DFT results

compound & symmetry & system & functional & remark & result & expt. \\
\hline
Sn3Si5 & I-42m, tetragonal & - & DFT (r2SCAN) & without LO-TO splitting & maximum zone-center phonon frequency (no LO-TO splitting) 454 cm-1 & - \\
CaSnS2 & P4/mmm, tetragonal & +3% (001) biaxial strain & DFT (PBEsol) & - & volume per atom 24.3 Å^3/atom & - \\
Ge2SiC & P-4m2, tetragonal & - & MACE-MPA-0 (machine-learned potential) & doubtful: it relaxed to a cell whose proportions differ from the given one's by over 8% & volume per atom 16.0 Å^3/atom & - \\
MgSnPAs & I2_12_12_1, orthorhombic & - & DFT (PBEsol) & doubtful & average ε∞ 10.62; direction-averaged lattice contribution to the thermal conductivity at 300 K 9.184 W/m·K; direction-averaged lattice contribution to the thermal conductivity at 300 K with every element isotopically pure 9.392 W/m·K; isotropically averaged refractive index n(λ → ∞) 3.259 & - \\
Sn4PbTe5 & I4, tetragonal & - & DFT (r2SCAN) & - & volume per atom 32.8 Å^3/atom & - \\
Hg3As2I2 & C2/m, monoclinic & external pressure of 2 GPa & r2SCAN+D3(BJ)+SOC & - & theoretical electronic band gap 0.00 eV & - \\
TaVW2 & Imm2, orthorhombic & - & DFT (r2SCAN) & - & ρ(300 K) 10.4 μΩ·cm & - \\
MoNb & Fd-3m & on the lattice of TaNb & hybrid DFT (HSE06) & doubtful & average vF 7.525 10⁵ m/s & - \\
Ti2CuAl & P4/mmm & - & DFT (PBEsol) & - & E_form -0.25 eV atom⁻¹ & - \\
TiRu2AgAl2 & Cmmm, orthorhombic & - & PET-OMat-S (machine-learned potential) & without LO-TO splitting & maximum zone-center phonon frequency (no LO-TO splitting) 321 cm-1 & - \\
Hf2Ga & I4/mmm, tetragonal & - & DFT (r2SCAN) & - & density of states within about 0.2 eV of the Fermi energy 0.364 states/eV per atom; average vF 6.177 10⁵ m/s; intraband plasma frequency ωp (isotropic average) 4.362 eV; ab-plane unscreened plasma frequency 4.995 eV; intraband plasma energy for polarisation parallel to the c axis 2.677 eV; mean ρ0 × λ over crystal directions 17.07 10⁻¹⁶ Ω m² & - \\
PtTe & R-3m, rhombohedral & +0.8% (0001) biaxial strain & rVV10 & without LO-TO splitting & maximum zone-center phonon frequency (no LO-TO splitting) 159 cm-1 & PtTe (R-3m): highest zone-centre phonon 185.1 cm⁻¹ (film, Raman) \\
NaAuBaTeSe & P2, monoclinic & [010] axis strained by -2.4%, remaining dimensions unchanged & DFT (PBEsol) & - & lowest optical phonon frequency at Γ (imaginary shown as negative) 35.35 cm-1; average ε∞ 6.455; isotropically averaged refractive index n(λ → ∞) 2.541 & - \\
Zr4CN3 & P2/m, monoclinic & - & MACE-MPA-0 (machine-learned potential) & - & E_form -1.48 eV atom⁻¹ & - \\
YFeSi & P4/nmm & - & hybrid DFT (HSE06) & - & volume per atom 17.4 Å^3/atom & - \\
Ag2AlBS4 & I-4, tetragonal & +1.5% (001) biaxial strain & optB88-vdW & - & elastic strain energy 1.874 meV per atom; direction-averaged in-plane stress σip (positive for tension) 0.977 GPa & - \\